DFT results

r2SCAN meta-GGA gives CrB2 in P63/mmc, #194 a bulk modulus B of 287 GPa. Experiment gives CrB2 (P6/mmm) a bulk modulus of 240.2 GPa (single crystal, 300 K, rectangular parallelepiped resonance).

r²SCAN+U predicts that Ag4U3O10 in Cmmm has a ΔEf of -2.19 eV/atom.

r2SCAN meta-GGA predicts that Au4Ti5N4 in P-3m1, #164 has a ΔEf of -1.28 eV/atom.

HSE06 hybrid DFT gives Na6TaNbSe8 in Pm a volume per atom of 32.6 Å³ per atom.